Simulation summary

PBEsol predicts that Fe4BiAs [Imma, #74] has a calculated Eg of 0.00 eV. r2SCANh predicts that ScPdAs [F-43m, #216] (in the ScPdSb lattice) has a calculated Eg of 0.45 eV. SCAN gives tetragonal perovskite barium metaplumbate a calculated Eg of 0.16 eV. rev-vdW-DF2 gives Ca2SeTe [P4/mmm] a calculated Eg of 1.77 eV. HSE06 gives MgZr3Au2NiAl2 [Amm2] (on the lattice of MgZr3Ir2NiAl2) (remark: doubtful: it relaxed to a cell whose proportions differ from the given one's by over 8%) a calculated Eg of 0.00 eV. HSE06 predicts that LaYInCd [F-43m, #216] has a calculated Eg of 0.00 eV. PBEsol+DMFT predicts that MgRuCoSi [F-43m, #216] has a calculated Eg of 0.00 eV. DD-PBE0+SOC predicts that BaCaPtO3 [C2/m] has a calculated Eg of 2.10 eV. DD-RSH-CAM gives Y3LuO6 [P3m1, #156] (in the La3LuO6 lattice) a calculated Eg of 6.17 eV. LDA predicts that Sc6AlN7 [R-3, #148] (remark: doubtful: the gap is so narrow that the bands may be crossed or inverted) has a calculated Eg of 0.07 eV. B1WC gives Sr2PtO4 [Cmmm, #65] a calculated Eg of 2.43 eV. HSE06 predicts that Er2BiTe [R-3m] (at 1.5 GPa) has a calculated Eg of 0.00 eV. HSE06 predicts that ordered PbS0.5Se0.25Te0.25 [I-4m2, #119] (pressurized to 1.5 GPa) has a calculated Eg of 0.44 eV. HSE06+D3(BJ) gives Zr3S4Se2 [C2/m, #12] (in the Sn3S4Se2 lattice) a calculated Eg of 1.34 eV. vdW-DF-cx gives PtNiS4 [P2/m, #10] (remark: doubtful: it relaxed to a cell whose proportions differ from the given one's by over 8%) a calculated Eg of 0.00 eV. HISS predicts that ordered Sr1.75Ca0.25N [R3m, #160] has a calculated Eg of 0.00 eV. LDA gives NaTlTeSe4 [Cm, #8] a calculated Eg of 0.33 eV. As measured, SiSe2 (phase not stated) has a band gap of 2.4 eV. HSEsol predicts that SiSe2 (silicon diselenide) [C222, #21] has a calculated Eg of 1.59 eV. DD-RSH-CAM predicts that CdAl2SeTe3 [P1] (-1.5% uniaxial strain along [010]) has a calculated Eg of 2.76 eV. r2SCAN+rVV10 predicts that ordered Mg0.5Hg0.5SnAs2 [I-4, #82] has a calculated Eg of 0.16 eV. evGW0@r2SCAN predicts that CdAlSbTe [R3m] (on the lattice of ZnAlSbTe) has a calculated Eg of 2.39 eV. HSE06 predicts that NiPt2 [I4/mmm, #139] has a calculated Eg of 0.00 eV. HSE06 predicts that Cs2AgCl7 [I4/mmm, #139] has a calculated Eg of 1.74 eV. rVV10 gives Y2AlInCl8 [P-1] a calculated Eg of 2.29 eV. HSE12s+SOC predicts that Ga5Al2P3Sb4 [R3m, #160] (-1.5% (0001) biaxial strain) has a calculated Eg of 0.00 eV. In experiments on unstrained MgSe (zinc blende, F-43m), the band gap is 4.05 eV (300 K). M06-HF predicts that rock-salt magnesium selenide [Fm-3m, #225] (+3% (110) biaxial strain) has a calculated Eg of 7.08 eV. Experiment gives unstrained Sb2SeTe2 (R-3m) a band gap of 0.34 eV (296 K, optical transmission). sX-LDA predicts that tetradymite-type Sb2SeTe2 [R-3m, #166] (+6.75% [1-100]/[0001] shear strain) (remark: doubtful: the gap is so narrow that the bands may be crossed or inverted) has a calculated Eg of 0.05 eV. When AlSb (zincblende, F-43m) is measured, the band gap is 1.6 eV (0 K). HSE06 predicts that wurtzite AlSb [P63mc] has a calculated Eg of 1.61 eV. In the lab, unstrained CaSi2Al2 (CaSi2Al2 type, P-3m1) shows a band gap of 0 eV (a metal, no gap). HSE06 gives CaSi2Al2 [P4/nmm, #129] (in the CaGa2Al2 lattice) a calculated Eg of 0.00 eV. HSE06 predicts that Co4ZrTaSi4 [Cmmm, #65] has a calculated Eg of 0.00 eV. HSE06 gives MoPt3Al2 [P4/mmm, #123] (in the MoRh3Al2 lattice) a calculated Eg of 0.00 eV. vdW-DF3-opt1 predicts that SnGe5 [Imm2, #44] (+3% (010) biaxial strain) has a calculated Eg of 0.00 eV.